{"compound": "Hf1 O8 Si2 Zr1", "space_group": "I4̄m2, No. 119", "system": "ε = -2.4% along [100], all other strain components zero", "method": "PET-OMat-S (machine-learned potential)", "energy relative to the unstrained cell [meV/atom]": 8.272, "uniaxial stress, positive in tension [GPa]": -10.38}
{"compound": "zinc-blende GaN", "system": "under uniaxial strain of +0.5% in the [111] direction", "method": "MACE-MPA-0 (machine-learned potential)", "volume [Å³ per atom]": 11.7, "lab value": "unstrained GaN (P63mc): volume 11.52 Å³/atom (diffraction)"}
{"compound": "Br1 Ca1 Cl1", "space_group": "P2/m, No. 10", "system": "(001) biaxial strain, ε = -2.4%", "method": "PBEsol", "remark": "without LO-TO splitting", "top optical phonon [cm⁻¹]": 239}
{"compound": "Ca1 Cr1 O4", "space_group": "I4₁/amd, No. 141", "system": "+1.5% biaxial strain parallel to (001), zero out-of-plane strain", "method": "revPBE", "energy relative to the unstrained cell [meV/atom]": 2.201, "mean in-plane stress, positive in tension [GPa]": 1.525}
{"compound": "Br1 Cl2 K3", "space_group": "I4/mmm, No. 139", "method": "PET-OMAD-S (machine-learned potential)", "remark": "without LO-TO splitting", "top optical phonon [cm⁻¹]": 140}
{"compound": "AlB2-type HfB₂", "space_group": "P6/mmm, No. 191", "method": "PBEsol", "density of states within about 0.2 eV of the Fermi level [states/eV per atom]": 0.101, "Drude plasma energy (mean over directions) [eV]": 4.740, "Drude plasma energy (in the basal plane) [eV]": 4.814, "Drude plasma energy (along c) [eV]": 4.590, "resistivity times mean free path, ρλ (mean over directions) [10⁻¹⁶ Ω m²]": 21.58, "resistivity times mean free path, ρλ (in the basal plane) [10⁻¹⁶ Ω m²]": 20.96}
{"compound": "C1 Co6 V6", "space_group": "Fd3̄m, No. 227", "method": "PBE", "largest spin moment on one atom [μB]": 0.000}
{"compound": "TaW2N3", "space_group": "P-3m1", "method": "SevenNet-l3i5 (machine-learned potential)", "energy of formation [eV per atom]": -0.26}
{"compound": "Co2 Sc3 Si3", "space_group": "Cmcm, No. 63", "system": "pressurized to 10 GPa", "method": "PBEsol", "lattice constant a [Å]": 3.817, "lattice constant b [Å]": 9.620, "lattice constant c [Å]": 12.43, "density [g/cm³]": 4.906, "mean distance to the nearest neighbour [Å]": 2.400, "shortest distance from Si to its first shell of neighbours [Å]": 2.216}
{"compound": "Co1 Ge2 Ni1 Si2", "space_group": "R3̄m, No. 166", "method": "PBEsol", "volume [Å³ per atom]": 13.7}
{"compound": "rock-salt YSb", "space_group": "Fm3̄m, No. 225", "method": "PET-OMat-S (machine-learned potential)", "remark": "without LO-TO splitting", "top optical phonon [cm⁻¹]": 152}
{"compound": "D022 TaAl₃", "space_group": "I4/mmm, No. 139", "method": "LDA", "remark": "doubtful: differences from other cells or methods may come from unequal k-meshes, smearings or other settings; without LO-TO splitting", "top optical phonon [cm⁻¹]": 363}
{"compound": "Ag1 Au1 Ta6", "space_group": "Pm3̄, No. 200", "method": "EAM (force field)", "remark": "without LO-TO splitting", "top optical phonon [cm⁻¹]": 198}
{"compound": "ordered Mg₀.₅Zn₀.₅O", "space_group": "Pmc2₁, No. 26", "method": "PBE", "density [g/cm³]": 4.123, "mean distance to the nearest neighbour [Å]": 1.988}
{"compound": "O2 Si1", "space_group": "C222₁, No. 20", "system": "(001) biaxial strain, ε = -1%", "method": "rSCAN", "calculated band gap [eV]": 6.38, "lab value": "unstrained O2 Si1 (amorphous, fused silica): band gap 8.9 eV"}
{"compound": "Ba3 Se1 Te2", "space_group": "P3m1, No. 156", "system": "ordering with P3m1 symmetry, 12% of pairs unlike", "method": "PBEsol", "energy relative to the P-6m2 order with 38% unlike pairs [meV/atom]": -5.633}
{"compound": "In1 Lu1 Pd1", "space_group": "P6̄2m, No. 189", "system": "(0001) biaxial strain, ε = -1%", "method": "r2SCAN", "density of states within about 0.2 eV of the Fermi level [states/eV per atom]": 0.584, "mean in-plane stress, positive in tension [GPa]": -1.498}
{"compound": "MnP-type IrSi", "space_group": "Pnma", "method": "PBEsol", "density of states within about 0.2 eV of the Fermi level [states/eV per atom]": 0.392}
{"compound": "Na3Bi2", "space_group": "C2/c", "method": "PBEsol", "mean distance from the Na site to its 10 nearest neighbours [Å]": 3.439}
{"compound": "Ti1 W6", "space_group": "Fmmm, No. 69", "method": "GFN1-xTB (tight binding)", "volume [Å³ per atom]": 16.7}
{"compound": "Ga5AlN6", "space_group": "R3", "method": "LDA", "hole mass (harmonic mean over directions) [m_e]": 0.469}
{"compound": "wurtzite AlN", "system": "(0001) biaxial strain, ε = +1.2%", "method": "GW (G0W0@PBE)", "calculated band gap [eV]": 5.69, "lab value": "unstrained AlN (2H, P63mc): band gap 6.2 eV (300 K)"}
{"compound": "Cr1 N3 Ti2", "space_group": "C2/m, No. 12", "method": "PBEsol", "shortest distance from Ti to its first shell of neighbours [Å]": 2.058, "longest distance from Ti to its first shell of neighbours [Å]": 2.108}
{"compound": "B1 Li1 S2", "space_group": "R3m, No. 160", "method": "MACE-MPA-0 (machine-learned potential)", "remark": "without LO-TO splitting", "top optical phonon [cm⁻¹]": 773}
{"compound": "HgZn3S4", "space_group": "P3m1", "system": "-1.5% biaxial strain in the (0001) plane", "method": "PBE", "remark": "doubtful", "static permittivity": 11.8}
{"compound": "NaAgClBr", "space_group": "R3m", "system": "+3% biaxial strain in the (0001) plane", "method": "PBEsol", "energy relative to the unstrained cell [meV/atom]": 5.006, "mean in-plane stress, positive in tension [GPa]": 1.221}
{"compound": "ordered Mg₀.₇₅Cd₀.₂₅O", "space_group": "Cm, No. 8", "system": "pressurized to 6 GPa", "method": "HSE06@PBE", "calculated smallest direct gap [eV]": 3.088}
{"compound": "Hf3 Nb2 S10", "space_group": "I4/mmm, No. 139", "method": "SCAN", "volume [Å³ per atom]": 19.2}
{"compound": "F4 Li1 Sc1", "space_group": "R3̄m, No. 166", "method": "PBE", "lattice constant a [Å]": 3.719, "lattice constant c [Å]": 17.26, "density [g/cm³]": 3.082, "mean distance to the nearest neighbour [Å]": 2.120, "shortest distance from Li to its first shell of neighbours [Å]": 2.321, "longest distance from Li to its first shell of neighbours [Å]": 2.360}
{"compound": "Al1 B3 N3 P1", "space_group": "Pmm2, No. 25", "method": "PBE+D3(BJ)", "calculated smallest direct gap [eV]": 1.575}
{"compound": "ordered Hf₀.₅Zr₀.₅N", "space_group": "P4/nmm, No. 129", "system": "(001) biaxial strain, ε = +1%", "method": "PBE", "volume [Å³ per atom]": 12.1}
{"compound": "Co2 Mg1", "space_group": "P6₃/mmc, No. 194", "system": "antiferromagnetic order between adjacent (112̄0) planes", "method": "LDA", "spin polarisation near the Fermi level [%]": -13.12, "largest spin moment on one atom [μB]": 0.325, "energy relative to the ferromagnetic start [meV per Co atom]": 14.25}